H2 Li2 O5 Se1 (space group P21) | r2SCAN+D4 | volume per atom: 10.9 Å³ per atom; vs expt.: volume = 11.30 Å³/atom (293 K, diffraction)
S1 Se1 Zr1 (space group P-3m1), 2D form, 4 layers | GGA-PBE | IP: 5.93 eV
Ba3 Ga1 N3 (space group P63/m) | PET-MAD-S 1.6 (machine-learned potential) | volume per atom: 22.7 Å³ per atom
Hf1 N1 (space group I4/mmm), neutral nitrogen vacancy, under +0.75% of biaxial strain in the (001) plane, 32-atom cell | r²SCAN | density of electronic states g(E) within roughly 0.4 eV on either side of the Fermi level: 0.299 states/eV per atom
Ba2 Ge1 Si1 (space group Amm2), (0 1 0) surface, 10.0 Å film | AM05 (remark: doubtful: it includes the strain energy of another functional's geometry) | surface energy σ: 0.92 J/m²
H1 O2 Sc1 (space group Cmc21) | GLLB-SC | average electron effective mass: 1.80 m₀
Al1 Ga2 In2 P5 (space group Cm), (0 1 0) surface, 7.9 Å film | GGA-PBEsol | surface energy σ: 0.78 J/m²
Ag1 Cu1 Ru1 (space group I4mm), neutral interstitial carbon atom, 27-atom cell, from the pure elements | PET-OMat-S (machine-learned potential) | ΔE_f: 3.47 eV
Al4 As1 P3 (space group Pm), neutral aluminum vacancy (site 8 of 8), 32-atom cell | GGA-PBEsol | average outward breathing displacement of the defect's nearest neighbours: -0.141 Å | maximum host-atom displacement: 0.370 Å
Al1 B1 N2, film, in (11-20) orientation,, about 9 Å thick (on the ordered crystal's own axes), with Sc for the outermost Al | GGA-PBEsol | calculated min. direct gap: 2.150 eV
low quartz (SiO2) | PW91 (remark: doubtful: it includes the strain energy of another functional's geometry) | formation energy from the elements: -2.64 eV/atom; vs expt.: formation enthalpy = -910.9 kJ/mol, or -3.147 eV/atom (low quartz (α-quartz), 298 K)
La3Al11 (space group Immm), Zn substituting for Al (10-fold site), 9.09% Zn | PBE+D3(BJ) | density of electronic states g(E) within roughly 0.4 eV on either side of the Fermi level: 0.302 states/eV per atom